First-principles data

[PBE] monoclinic ordered Zr₀.₅Ti₀.₅Si (P2₁/m, monoclinic): D(E) averaged from about 0.2 eV below to about 0.2 eV above EF = 0.303 states/eV per atom
[PET-OMAD-S+D3(BJ) (machine-learned potential)] monoclinic InGaAlP₃ (Cm, monoclinic): Debye characteristic temperature from elastic data = 366.4 K
[PBE+D3(BJ)] α-Sn (Fd3̄m, cubic): B0 = 40 GPa; vs experimental value: bulk modulus = 43 GPa (diamond cubic (alpha))
[PET-MAD-S 1.6 (machine-learned potential)] tetragonal Tl₃GeF₇ (P4/mbm, tetragonal): cell volume per atom = 17.1 Å^3/atom
[PET-OMat-S (machine-learned potential)] rhombohedral KVSe₂ (R3m, rhombohedral): lowest optical phonon frequency at Γ (imaginary shown as negative) = 99.62 cm⁻¹
[r2SCAN] cubic AgCu₂Sb (F4̄3m, cubic), under 2 GPa (remark: without LO-TO splitting): highest phonon wavenumber at q = 0 (without LO–TO splitting) = 126 cm⁻¹
[PBEsol] orthorhombic AuAg₂Sn (Pmm2, orthorhombic), biaxially strained by +0.8% in the (010) plane: d_max from Au to its first coordination shell = 3.090 angstrom, strain perpendicular to the (010) plane = -0.858 %
[r2SCAN] Ru, under 6 GPa: D(E) averaged from about 0.2 eV below to about 0.2 eV above EF = 0.756 states/eV per atom, Fermi-surface average of vF = 6.921 10⁵ m/s
[LDA] monoclinic Ag₂PdP₂O₇ (C2/c, monoclinic), biaxially strained by +2% in the (010) plane: cell volume per atom = 13.0 Å^3/atom; vs experimental value: unstrained Ag2PdP2O7 (C2/c): volume = 13.71 Å³/atom (293 K, diffraction)
[rSCAN] YBi2FeO6 (R3): maximum local spin moment = 4.090 μ_B
[rev-vdW-DF2] V2SeTe3 (P3m1), on the lattice of Mo2SeTe3: mean nearest-neighbor separation = 2.628 angstrom, average nearest-neighbor distance at the 6-coordinate V site = 2.647 angstrom
[PBE] hexagonal NbMoN₂ (P6₃/mmc, hexagonal), using the WMoN₂ cell parameters: D(E) averaged from about 0.2 eV below to about 0.2 eV above EF = 0.317 states/eV per atom
[PET-OMat-S (machine-learned potential)] orthorhombic Ca₂RuO₄ (Cmce, orthorhombic), biaxially strained by +1% in the (001) plane: E(ε) − E(0) = 1.494 meV per atom, direction-averaged in-plane stress σip (positive for tension) = 1.882 GPa
[PBEsol] GaAlNSb (Pmm2): density ρ = 5.301 g cm⁻³, mean nearest-neighbor separation = 2.134 angstrom, unit-cell parameter a = 3.223 angstrom, lattice constant b = 3.978 angstrom, cell parameter along the c axis = 5.680 angstrom, average nearest-neighbor distance at the 4-coordinate N site = 1.997 angstrom
[PET-OMat-S+D3(BJ) (machine-learned potential)] chalcopyrite CdSiAs₂ (I4̄2d, tetragonal), biaxially strained by +3% in the (001) plane (remark: without LO-TO splitting): highest phonon wavenumber at q = 0 (without LO–TO splitting) = 381 cm⁻¹
[SevenNet-0 (machine-learned potential)] tetragonal Sr₂PdZnO₄ (P4/mmm, tetragonal): formation enthalpy = -1.66 eV/atom
[PBE] rhombohedral ordered GaP₀.₄As₀.₆ (R3m, rhombohedral), biaxially strained by -4.5% in the (0001) plane: cell volume per atom = 21.2 Å^3/atom
[PET-MAD-S 1.6+D3(BJ) (machine-learned potential)] monoclinic ScInAlN₃ (Cm, monoclinic), ordering with Cm symmetry, 29% of pairs unlike: B0 = 158 GPa
[HSE06@PBE] PbZrBr₆, 2D sheet, under an in-plane biaxial strain of +1.5%: E_vac − E_CBM = 3.57 eV
[PBE] tetragonal WRuAl₃ (I4mm, tetragonal): calculated band-gap energy = 0.00 eV
[MACE-MPA-0 (machine-learned potential)] trigonal ordered Hg₀.₅Zn₀.₅O (P3m1, trigonal): cell volume per atom = 15.1 Å^3/atom
[PBEsol] monoclinic NaVO₂ (C2/m, monoclinic), +2.4% equibiaxial strain in (100), other strain components zero: total magnetic moment per atom = 0.00 μB per atom
[HSE06] trigonal AuBiSe₂ (P3m1, trigonal): calculated band-gap energy = 0.00 eV
[PBE] orthorhombic AlGaAsP (Pmm2, orthorhombic), biaxially strained by -2.4% in the (010) plane: calculated direct gap Eg,dir = 1.130 eV